{"formula": "Ba8Sr7CdTi16O48", "sg": "I4mm", "xc": "r²SCANh", "magnetization M [μB/atom]": 0.00}
{"formula": "rhombohedral WTi15S32", "sg": "R-3m, no. 166", "xc": "r2SCAN meta-GGA", "ΔHf [eV atom⁻¹]": -1.42}
{"formula": "orthorhombic Al2Sc3B2", "sg": "Cmmm, no. 65", "xc": "r2SCAN meta-GGA", "G-modulus [GPa]": 93, "Young's modulus E [GPa]": 218}
{"formula": "tetragonal Zn3K4F10", "sg": "I4/mmm, no. 139", "xc": "HSE06 hybrid DFT", "calculated direct band gap [eV]": 8.04}
{"formula": "(210)-oriented cubic Pd2MgSb surface", "sg": "Fm-3m, no. 225", "xc": "r²SCAN+rVV10", "workfunction [eV]": 4.36}
{"formula": "orthorhombic BeZr3O", "sg": "Cmcm, no. 63", "xc": "r2SCAN meta-GGA", "G-modulus [GPa]": 80, "Young's modulus E [GPa]": 201}
{"formula": "merenskyite (PdTe2)", "xc": "r²SCAN+rVV10", "K0 [GPa]": 63, "expt.": "bulk modulus 62.9 GPa (trigonal layered CdI2-type, powder, 300 K, high-pressure XRD)"}
{"formula": "tetragonal SnGa16Zn7Ge8N32", "sg": "I-42m, no. 121", "xc": "r²SCANh", "magnetization M [μB/atom]": 0.00}
{"formula": "(210)-oriented orthorhombic GaSr2N surface", "sg": "Pnma, no. 62", "xc": "r2SCAN meta-GGA", "surface formation energy [J/m²]": 0.64}
{"formula": "chalcopyrite ZnGeSb2", "xc": "r2SCAN meta-GGA", "high-frequency dielectric constant ε∞ (r2SCAN)": 19.20}
{"formula": "rhombohedral Rh4Ti3Li", "sg": "R-3m, no. 166", "xc": "r2SCAN meta-GGA", "magnetization M [μB/atom]": 0.00}
{"formula": "monoclinic U2Y3O10", "sg": "C2/m, no. 12", "xc": "r2SCAN meta-GGA", "G-modulus [GPa]": 77, "Young's modulus E [GPa]": 205}
{"formula": "sulvanite Cu3NbTe4", "sg": "P-43m", "xc": "r²SCAN+rVV10", "D_calc [g/cm^3]": 6.40, "energy relative to competing phases [meV atom⁻¹]": -77, "cohesive energy Ec [eV atom⁻¹]": 3.98}
{"formula": "(011)-oriented orthorhombic W3Ti surface", "sg": "Immm, no. 71", "xc": "r2SCAN meta-GGA", "surface formation energy [J/m²]": 3.33}
{"formula": "monoclinic CoTm2Si2", "sg": "C2/m, no. 12", "xc": "r2SCAN meta-GGA", "remark": "4f moments left out", "largest atomic magnetic moment [μB]": 0.86, "μ0M [T]": 0.15, "unsigned degree of spin polarisation at EF [%]": 54, "energy gain of the FM state over the most stable alternative spin configuration [meV per magnetic atom]": 8}
{"formula": "ThReB4", "sg": "Cmmm", "case": "(010) surface", "xc": "r²SCAN+rVV10", "workfunction [eV]": 3.22}
{"formula": "tetragonal Hf4N5", "sg": "I4/m, no. 87", "xc": "r2SCAN meta-GGA", "remark": "−2.58 eV on another face", "Cl adsorption energy (r2SCAN) [eV]": -2.16}
{"formula": "trigonal Hf3Te2", "sg": "P-3m1, no. 164", "xc": "r²SCAN+rVV10", "D_calc [g/cm^3]": 10.35, "energy relative to competing phases [meV atom⁻¹]": 442, "cohesive energy Ec [eV atom⁻¹]": 5.28, "total DOS at the Fermi energy [per eV per atom]": 0.89}
{"formula": "tetragonal Cu4YSi3", "sg": "P4/mmm, no. 123", "xc": "r2SCAN meta-GGA", "D_calc [g/cm^3]": 5.96, "energy relative to competing phases [meV atom⁻¹]": 38, "cohesive energy Ec [eV atom⁻¹]": 4.59, "total DOS at the Fermi energy [per eV per atom]": 0.29}
{"formula": "(010)-oriented orthorhombic VTi2O4 surface", "sg": "Fdd2, no. 43", "xc": "r2SCAN meta-GGA", "workfunction [eV]": 3.59}
{"formula": "Cd4BeTe5", "sg": "I-4m2", "xc": "HSE06 hybrid DFT", "calculated direct band gap [eV]": 1.83, "calculated band gap in the presence of spin-orbit coupling [eV]": 1.53}
{"formula": "tetragonal Be2Nd2SiO7", "sg": "P-421m, no. 113", "xc": "DD-r²SCANH", "remark": "4f levels left out", "DD-r2SCANH minimum direct gap minus fundamental gap [eV]": 0.00}
{"formula": "cubic Mg31CaGe16", "sg": "I-43m, no. 217", "xc": "B3LYP", "magnetization M [μB/atom]": 0.00}
{"formula": "Magnéli phase Ti6O11", "sg": "P-1, no. 2", "xc": "r2SCAN meta-GGA", "ΔHf [eV atom⁻¹]": -3.29, "expt.": "formation enthalpy -5248.1 kJ/mol, or -3.1996 eV/atom (298 K)"}
{"formula": "La3Zn11", "sg": "Immm", "case": "(013) surface", "xc": "r²SCAN+rVV10", "surface formation energy [J/m²]": 1.25}
{"formula": "orthorhombic Rh2SrB2", "sg": "Fddd, no. 70", "case": "temperature: 1600", "xc": "PET-MAD", "maximum minus minimum axial CTE (300–1600 K, uMLIP MD) [10⁻⁶/K]": 9.4}
{"formula": "tetragonal Cu2RhZr", "sg": "I4/mmm, no. 139", "xc": "r2SCAN meta-GGA", "magnetization M [μB/atom]": 0.00}
{"formula": "ZnAsS3", "sg": "C2/m", "xc": "r²SCAN+rVV10", "K0 [GPa]": 36}
{"formula": "tetragonal Pd4DyAs3", "sg": "P4/mmm, no. 123", "xc": "r2SCAN meta-GGA", "ΔHf [eV atom⁻¹]": -0.65}
{"formula": "Y2Ag2Zn", "sg": "Immm", "case": "(011) surface", "xc": "r2SCAN meta-GGA", "workfunction [eV]": 3.07}
{"formula": "BiSb3Te3", "sg": "R-3m", "xc": "r²SCAN+rVV10", "G-modulus [GPa]": 22, "Young's modulus E [GPa]": 53}
{"formula": "(111)-oriented tetragonal Pt2CoHf surface", "sg": "P4/mmm, no. 123", "xc": "RPBE", "RPBE adsorption energy of H [eV]": -0.47, "RPBE adsorption energy of S [eV]": -1.89, "hydrogen adsorption energy minus sulfur adsorption energy calculated with the RPBE functional [eV]": 1.43}